Simulation summary

Task: estimate the HLE16 result for a (11-20)-oriented surface of ordered Mg₀.₈Cd₀.₂Te [R3m] (d_slab = 4.6 Å).
Answer: calculated smallest direct gap 3.506 eV

Q: What does HSE06 give for CaPd₂GeSi [I4mm] (remark: doubtful: it includes the strain energy of another functional's geometry)?
A: The formation energy is -0.83 eV/atom.

Q: What does HSE06 give for a (11-20)-oriented surface of BaNiCu₂ [R-3m] (d_slab = 4.2 Å)?
A: The calculated band gap is 0.00 eV.

Q: What does PBEsol give for a (0 0 1)-oriented surface of Mo₄AlS₈ [I-4m2] (d_slab = 4.8 Å)?
A: The magnetic moment is 0.00 μB/atom.

Q: What does r²SCAN give for a (0 1 0)-oriented surface of Y₂BiSbO₈ [Cmmm] (d_slab = 10.8 Å)?
A: The electron affinity is 6.44 eV.

Task: estimate the HSE06 result for a (110) thin film of Ca₅ZnIn₄ (around 8 angstroms thick, outermost indium swapped out for aluminum).
Answer: density of states within about 0.2 eV of the Fermi level 0.564 states/eV per atom

Task: estimate the r²SCAN result for a neutral O interstitial in Ba3Bi4O12 [Im-3] (38-atom cell).
Answer: density of states within about 0.4 eV of the Fermi level 0.082 states/eV per atom

Q: What does MS-B86bl give for a (0 0 1)-oriented surface of TaW₃Mo₈ [Immm] (d_slab = 4.7 Å)?
A: The calculated band gap is 0.00 eV.

Task: estimate the r2SCAN+D3(BJ) result for a sheet of CdAt2 [R-3m] (2 layers).
Answer: cleavage energy 0.22 J/m2

Q: What does r²SCAN give for a neutral aluminum monovacancy (V_Al) in Sc₂CuAl [P4/mmm] (32-site supercell)?
A: The mean outward shift of the defect site's first shell of neighbours is -0.020 Å and the largest shift of a host atom is 0.092 Å.

Q: What does r²SCAN give for substitutional tin on the antimony site (Sn_Sb) (site 2 of 5) in In₄Ga₄As₃Sb₅ [Pmm2] (1 of 10 replaced)?
A: The substitution energy is 0.66 eV.

Q: What does r2SCAN+rVV10 give for a neutral barium monovacancy (V_Ba) in BaSrZnWO₆ [F-43m] (40-site supercell)?
A: The calculated widest gap near the Fermi level is 3.370 eV and the calculated gap between filled and empty levels is 0.000 eV.
As measured, undoped BaSrZnWO6 (Fm-3m) has a band gap of 3.5 eV (powder, 295 K, diffuse reflectance).